Al1 F6 Sr1 in Fm-3m, +3.6% equibiaxial strain in (001) by GGA-PBEsol (remark: without LO-TO splitting) -> highest zone-center phonon 595 cm-1
Ba1 Ca1 In2 Mg2 in P-3m1 by GGA-PBEsol -> resistivity times mean free path, ρλ (in the basal plane) 23.05 10⁻¹⁶ Ω m², resistivity times mean free path, ρλ (along c) 25.97 10⁻¹⁶ Ω m², Poisson's ratio (Hill average) 0.218, longitudinal speed of sound in a polycrystal 3.841 km/s, transverse speed of sound in a polycrystal 2.308 km/s, elastic Debye temperature 244.3 K
Cs1 Mn1 Se2 in I-4m2 by vdW-DF-cx -> calculated band gap 0.0 eV
Bi2 Cu2 O2 S1 Se1 in P4mm, uniaxially strained by +2.4% along [001] by DSH -> calculated smallest direct gap 1.694 eV [experiment: unstrained BiCuOS0.5Se0.5 (alloy, P4/nmm): band gap 0.89 eV (infrared diffuse reflectance)]
Tl2ZrF6 in P-3m1, at 5 GPa by SOGGA -> static dielectric constant 18
Cu1 Ir3 in R-3m, at the lattice parameters of Ir₃Pt by MVS -> calculated band gap 0.0 eV
Hf3 Mg2 in R-3m by vdW-DF-C09 -> calculated band gap 0.0 eV
MoN (molybdenum mononitride) in P6₃/mmc, pressure: 1.5 GPa by r2SCAN meta-GGA -> volume 10 Å³/atom [experiment: MoN (P63mc) at ambient pressure: volume 10.01 Å³/atom (diffraction)]
Cs2 S2 Se2 Sn2 Sr1 in C2/m by DFT-LDA -> formation energy -1.2 eV/atom
ordered Ge₀.₅Si₀.₅O₂ in Cc by r2SCAN+D3(BJ) (remark: without LO-TO splitting) -> highest zone-center phonon 1165 cm-1
Hg3 S2 Se1 in R3m by SevenNet-0 (machine-learned potential) -> bulk modulus 46 GPa
Al1 In2 Ir3 Ru3 Zr3 in Imm2 by r2SCAN meta-GGA -> density of states within about 0.4 eV of the Fermi level 0.178 states/eV per atom, highest zone-centre vibration of the computed cell 297.4 cm⁻¹, energy of mixing from ZrRuIrAl and ZrRuIrIn in the F-43m structure 2.219 meV/atom
ordered Rb₂Se₀.₅S₂.₅ in Cm by TM -> electron effective mass 0.60 m_e
N3 Nb1 Ta1 V1 in Cm by r2SCAN meta-GGA -> density of states within about 0.2 eV of the Fermi level 0.084 states/eV per atom
ordered In₀.₂₅Ga₀.₇₅P in P3m1 by r2SCAN0 -> calculated band gap 2.6 eV
F6 In2 Ti1 in C2/m, applied [001]–[010] shear of +3% by GGA-PBEsol -> lowest optical phonon at the zone centre (negative if imaginary) 31.14 cm⁻¹, mean electronic relative permittivity 4.008, long-wavelength refractive index (mean over directions) 2.002
Cu3 Ti1 in Fm-3m by r2SCAN meta-GGA -> density 7.857 g/cm³, mean distance to the nearest neighbour 2.539 Å, lattice constant a 5.864 Å, mean distance from the Ti site to its 8 nearest neighbours 2.539 Å
BaAgO4 in P-1 by LDA+U -> calculated smallest direct gap 1.079 eV
As1 B4 N2 P1 in R3m, uniaxial ε_[0001] = -1.5%, ε⊥ = 0 by r2SCAN meta-GGA -> energy relative to the unstrained cell 3.966 meV/atom, uniaxial stress, positive in tension -9.294 GPa
ordered Al₀.₇₅In₀.₂₅N in P-43m by SCAN+rVV10 -> energy of mixing from AlN and InN in the F-43m structure 59.10 meV/atom
Cd2 Mo1 N4 W1 in P-6m2, at the lattice parameters of Zn₂WMoN₄ by HSE06 hybrid DFT -> calculated band gap 0.5 eV
HgZn2CdTe4 in Pm by GGA-PBEsol -> hole mass (harmonic mean over directions) 0.111 m_e, shear modulus (Hill average) 18.33 GPa, Young's modulus (Hill average) 48.47 GPa, highest zone-centre vibration of the computed cell 179.8 cm⁻¹, energy of mixing from HgZn3Te4 and HgCd3Te4 in the Pmm2 structure 3.414 meV/atom, Poisson's ratio (Hill average) 0.322
Al8 As3 P4 Sb1 in P3m1, uniaxial ε_[11-20] = -2.25%, ε⊥ = 0 by GGA-PBEsol -> calculated band gap 0.0 eV
Cu2InGaTe2Se2 in Fmm2 by GGA-PBEsol (remark: without LO-TO splitting) -> highest zone-center phonon 229 cm-1